{"formula": "Al3Ge5Si2As2", "sg": "P3m1", "xc": "r2SCAN", "volume [Å³/atom]": 22.5}
{"formula": "Ba2YPO6", "sg": "Fm-3m, no. 225", "xc": "r2SCAN+rVV10", "volume [Å³/atom]": 12.8}
{"formula": "ZrSe2S", "sg": "P21/m, no. 11", "xc": "r2SCAN+rVV10", "volume [Å³/atom]": 22.7}
{"formula": "intermetallic SrCaPt", "sg": "Pnma, no. 62", "xc": "r2SCAN", "volume [Å³/atom]": 28.4}
{"formula": "lithium iron molybdenum oxide (Li3FeMoO5)", "sg": "P-1, no. 2", "xc": "r2SCAN+U", "volume [Å³/atom]": 9.3}
{"formula": "CsSbSe2", "sg": "C2/c, no. 15", "measured": "CsSbSe2 (P21/c): volume 35.65 Å³/atom (diffraction)", "xc": "r2SCAN+rVV10", "volume [Å³/atom]": 39.7}
{"formula": "ZrGe (zirconium monogermanide)", "sg": "Fm-3m, no. 225", "xc": "PBEsol", "volume [Å³/atom]": 19.8}
{"formula": "intermetallic Li2LuNi", "sg": "Cmcm, no. 63", "xc": "PBEsol", "volume [Å³/atom]": 19.4}
{"formula": "Ba5Hf3Sb2O15", "sg": "Cm", "case": "no spin", "xc": "r2SCAN", "volume [Å³/atom]": 14.9}
{"formula": "Pt2Au", "sg": "P63mc", "xc": "r2SCAN", "volume [Å³/atom]": 16.0}
{"formula": "Mn2In2O7", "sg": "Fd-3m", "xc": "r2SCAN+U", "volume [Å³/atom]": 10.5}
{"formula": "LiInMo3O8", "sg": "P3m1", "xc": "r2SCAN+U", "volume [Å³/atom]": 11.0}